| compound | space group | case | lab value | method | remark | computed energy band gap [eV] |
|---|---|---|---|---|---|---|
| trigonal Sn₄SSe₇ | P3m1, #156 | on the lattice of Pt4SSe7 | - | optB86b-vdW | - | 0.0 |
| monoclinic BaSrMg₄As₄ | C2/m, #12 | - | - | DFT-HSE06 | - | 1.8 |
| tetragonal GdSnS | P4/nmm, #129 | - | - | PBEsol+SOC | - | 0.0 |
| monoclinic Sr₄GeTeI₂ | P2/m, #10 | -1.5% uniaxial strain along [100] | - | rev-vdW-DF2 | doubtful: the gap is so narrow that the bands may be crossed or inverted | 0.1 |
| cubic CuGaC₄N₄ | P4̄3m, #215 | +0.75% uniaxial strain along [111] | - | DFT-HSE06 | - | 4.7 |
| chalcopyrite AgAlSe₂ | I4̄2d, #122 | - | band gap 2.55 eV | WC | - | 1.1 |
| monoclinic BeIn₂SnAs₂P₂ | C2, #5 | - | - | v2-sregTM | - | 0.8 |
| monoclinic SrV₂O₆ | C2/m, #12 | - | - | PBEsol+U | - | 2.7 |
| KRhF6 | R-3 | - | - | r²SCAN+SOC | doubtful: the gap is so narrow that the bands may be crossed or inverted | 0.1 |
| cubic NaAgLiRhH₆ | F4̄3m, #216 | - | - | HISS | - | 4.2 |
| hexagonal SrCuGe | P6₃/mmc, #194 | - | - | HSE03 | - | 0.0 |
| Sr4CoCuAg2N2 | I4/mmm | - | - | DFT-HSE06 | - | 0.0 |
| rhombohedral GeSi₇C₂ | R3m, #160 | -3% biaxial strain in the (0001) plane | - | GFN1-xTB (tight binding) | - | 0.0 |
| NbVO5 | P4/nmm | at 3 GPa | - | DFT-HSE06 | - | 3.2 |
| tetragonal YLuAgO₂ | I4mm, #107 | - | - | DFT-HSE06 | - | 0.0 |
| cubic CaLaCuGa | F4̄3m, #216 | - | - | DFT-HSE06 | - | 0.0 |
| orthorhombic Sr₂Mg₂PdPtSi₄ | C222, #21 | +2.25% biaxial strain in the (100) plane | - | DFT-HSE06 | - | 0.0 |
| Sr2Mg3O5 | Immm | +1.6% uniaxial strain along [001], other dimensions held | - | DFT-r2SCAN | - | 2.4 |
| trigonal Sc₂S₂Te | P3̄m1, #164 | - | - | DFT-HSE06 | - | 1.6 |
| tetragonal CsKRb₂Li₄Te₄ | I4mm, #107 | - | - | ωB97X | - | 7.1 |
| Cs4AuLiAs2 | C2/m | - | - | GW (G0W0 from r²SCAN) | - | 1.9 |
| trigonal Hf₂CN₄ | P3̄m1, #164 | +1% uniaxial strain along [0001] | - | DD-PBE0 | - | 3.6 |
| tetragonal Ti₂Rh | I4/mmm, #139 | - | Ti2Rh (phase not stated): band gap 0 eV (a metal, no gap) | WC | - | 0.0 |
| tetragonal V₅Pt₃ | P4̄m2, #115 | - | - | DFT-HSE06 | - | 0.0 |
| TiOsGa2 | F-43m | - | - | PBEsol+SOC | - | 0.0 |
| monoclinic Sr₂K₃TlO₄ | Cm, #8 | - | - | HSE12 | - | 2.6 |
| rhombohedral Pb₃Zn₂Se₂Te₃ | R3m, #160 | - | - | DFT-HSE06 | - | 0.8 |
| AlInSbBi | Pmm2 | - | - | DFT-HSE06 | - | 0.2 |
| monoclinic ZrAsSe | C2/m, #12 | - | - | OFR2 | - | 0.0 |
| orthorhombic Au₄CuSn | Cmmm, #65 | - | - | DFT-PBEsol | - | 0.0 |
| Mg3BN3 | P4/mmm | +0.8% biaxial strain in the (001) plane | - | MN12-SX | - | 1.3 |
| GeSi2 | P3m1 | -2.4% uniaxial strain along [0001] | - | HSEsol | - | 0.8 |